First-principles data

Task: estimate the r²SCAN result for Ti2MoC (C2/m).
Answer: formation energy from the elements -0.49 eV/atom

Task: estimate the r²SCAN result for ordered MgSe0.4Te0.6 (I-4m2, tetragonal) (uniaxially strained by +1.6% along [001], zero transverse strain).
Answer: calculated band gap 2.74 eV

Task: estimate the LMBJ result for MgZn5O6 (magnesium zinc oxide) (P31m, trigonal).
Answer: calculated smallest direct gap 3.142 eV

Q: What does r²SCAN give for V4CN (C2/m, monoclinic) (constrained to the Ta4CN lattice)?
A: The DOS within ~0.2 eV of E_F is 0.765 states/eV per atom, the orientationally averaged unscreened plasma frequency is 3.015 eV and the direction-averaged ρλ is 14.67 10⁻¹⁶ Ω m².

Task: estimate the PET-OMAD-S (machine-learned potential) result for TiIr2Cu (P4/mmm) (remark: without LO-TO splitting).
Answer: ω_max(Γ) 226 1/cm

Q: What does r²SCAN give for Ca4Co (Pm-3m)?
A: The formation energy from the elements is 0.24 eV/atom.

Task: estimate the MACE-MPA-0 (machine-learned potential) result for SrMgO2 (strontium magnesium oxide) (P4/mmm, tetragonal).
Answer: lowest Γ-point phonon frequency excluding acoustic modes (imaginary reported as negative) -226.0 1/cm

Q: What does r²SCAN give for CaNiGa2 intermetallic (Cmcm, orthorhombic)?
A: The DOS within ~0.2 eV of E_F is 0.427 states/eV per atom.

Q: What does PET-OMat-S (machine-learned potential) give for ordered BaGaAlSe2.5S1.5 (P1, triclinic)?
A: The incompressibility is 26 GPa.

Task: estimate the DD-r2SCANH result for CClF3 (Cmc2_1, orthorhombic) (under an applied pressure of 4 GPa).
Answer: calculated band gap 11.77 eV

Task: estimate the MACE-MPA-0 (machine-learned potential) result for TaZrMo4 intermetallic (F-43m, cubic) (constrained to the HfZrMo4 lattice).
Answer: lowest Γ-point phonon frequency excluding acoustic modes (imaginary reported as negative) 101.0 1/cm

Q: What does PBEsol give for In4P3As (P3m1)?
A: The volume per atom is 26.0 Å³ per atom.

Task: estimate the PBEsol result for sphalerite-type CdSe (-3% biaxial (110) strain at constant perpendicular cell length).
Answer: lowest Γ-point phonon frequency excluding acoustic modes (imaginary reported as negative) 183.8 1/cm

Task: estimate the PBEsol result for zinc-blende BeSe (F-43m) (+0.5% biaxial strain in the (001) plane) (remark: without LO-TO splitting).
Answer: ω_max(Γ) 505 1/cm
Measurements on BeSe (F-43m) find a highest zone-centre phonon of 501 cm⁻¹ (film, Raman scattering).

Q: What does r2SCAN+SOC give for face-centered cubic Au (uniaxial strain ε = -1.5% along [001]) (remark: doubtful: the k-mesh, or the interpolation on it, may be too coarse)?
A: The E_strained − E_unstrained is -0.553 meV/atom and the uniaxial stress σ (positive in tension) is 0.085 GPa.

Task: estimate the LDA result for MgYZr2C (magnesium yttrium zirconium carbide) (P4/mmm, tetragonal).
Answer: DOS within ~0.2 eV of E_F 0.768 states/eV per atom

Task: estimate the PET-MAD-S 1.6 (machine-learned potential) result for AgHg2InS4 (I-42m).
Answer: formation energy from the elements -0.41 eV/atom

Task: estimate the PBEsol result for body-centered cubic Mo (+1.6% biaxial (111) strain at constant perpendicular cell length).
Answer: DOS within ~0.2 eV of E_F 0.629 states/eV per atom, mean Fermi speed 7.772 10⁵ m/s, orientationally averaged unscreened plasma frequency 8.490 eV, bare in-plane plasma frequency ω_p,ab 8.492 eV, c-axis Drude plasma frequency 8.484 eV and direction-averaged ρλ 6.137 10⁻¹⁶ Ω m²
Experiment gives Mo (Im-3m) a product of resistivity and mean free path of 6.2 10⁻¹⁶ Ω m² (film, 295 K, by Fuchs' model, Fuchs-Sondheimer fit of resistivity against thickness). Experiment gives unstrained Mo (Im-3m) a plasma energy of 5.78 eV (from infrared Drude fit, optical), a plasma energy of 7.5 eV and a plasma energy of 7.2 eV (295 K, Drude fit).

Q: What does PBEsol give for CoZnSi (cobalt zinc silicide) (P2_1/m, monoclinic)?
A: The DOS within ~0.2 eV of E_F is 0.448 states/eV per atom, the Voigt–Reuss–Hill shear modulus is 69.54 GPa, the aggregate Young's modulus Y (VRH) is 178.1 GPa, the orientationally averaged unscreened plasma frequency is 3.841 eV, the direction-averaged ρλ is 14.72 10⁻¹⁶ Ω m² and the Poisson's ratio from the Hill-averaged bulk and shear moduli is 0.280.

Task: estimate the HSE06+BSE result for Sr2GeO4 (P2_1/m, monoclinic) (under an applied pressure of 2 GPa).
Answer: RI at 589 nm (incl. excitons) 1.888

Task: estimate the PBEsol result for BaRhCoAs2 (barium rhodium cobalt arsenide) (I-4m2, tetragonal).
Answer: incompressibility 85 GPa

Task: estimate the PBEsol result for Ca2CuO4 (I4/mmm).
Answer: DOS within ~0.2 eV of E_F 0.414 states/eV per atom, Voigt–Reuss–Hill shear modulus 67.87 GPa, aggregate Young's modulus Y (VRH) 174.1 GPa, C11 236.7 GPa, C12 60.26 GPa and C13 83.07 GPa

Q: What does MACE-MPA-0 (machine-learned potential) give for Hf4SnC2Se (P-6m2)?
A: The C44 is 109.1 GPa, the Poisson's ratio from the Hill-averaged bulk and shear moduli is 0.249, the longitudinal wave velocity of the polycrystalline aggregate is 5.070 km s⁻¹, the S-wave velocity of the polycrystalline material is 2.930 km s⁻¹ and the Θ_D (elastic) is 378.4 K.

Task: estimate the PET-OMat-S (machine-learned potential) result for V5Ni (P2/m).
Answer: Voigt–Reuss–Hill shear modulus 48.72 GPa, aggregate Young's modulus Y (VRH) 134.2 GPa, Poisson's ratio from the Hill-averaged bulk and shear moduli 0.377, longitudinal wave velocity of the polycrystalline aggregate 6.069 km s⁻¹, S-wave velocity of the polycrystalline material 2.698 km s⁻¹ and Θ_D (elastic) 385.9 K